DFT results

Task: estimate the PBEsol+SOC result for As₃BN₄ (P4̄3m).
Answer: calculated electronic band gap 0.00 eV

Task: estimate the DFT-LDA result for 2H-CuAlO₂ (remark: without LO-TO splitting).
Answer: top zone-centre optical mode 863 cm^-1
When CuAlO2 (delafossite, R-3m) is measured, the highest zone-centre phonon is 767 cm⁻¹ (powder, Raman spectroscopy).

Q: What does PET-OMat-S+D3(BJ) (machine-learned potential) give for ordered In₀.₇₅Ga₀.₂₅Se₀.₅S₀.₅ (R3m) (-1.5% axial strain in the [112̄0] direction) (remark: without LO-TO splitting)?
A: The top zone-centre optical mode is 289 cm^-1.

Task: estimate the r2SCAN+rVV10 result for Mn3V2O8 (P-1) (on the lattice of Zn3V2O8).
Answer: net spin moment 1.15 μB/atom

Task: estimate the GFN1-xTB (tight binding) result for B₃N₂P (I4̄m2) (external pressure of 5 GPa).
Answer: calculated smallest direct gap 4.028 eV

Task: estimate the GGA-PBEsol result for Ti₃Mo₂Pt (P4/mmm) (external pressure of 4 GPa).
Answer: N(E) within ~0.2 eV of EF 0.966 states/eV per atom

Q: What does GGA-PBEsol give for MgLu₃C (Pm3̄m)?
A: The Poisson's ratio (Hill) is 0.274, the vL (polycrystal) is 3.921 km/s, the polycrystalline transverse sound velocity is 2.189 km/s and the Debye temperature from elastic constants is 259.1 K.

Q: What does GGA-PBEsol give for HfGa₅ (Cmmm) (constrained to the HfAl₅ lattice) (remark: without LO-TO splitting)?
A: The top zone-centre optical mode is 203 cm^-1.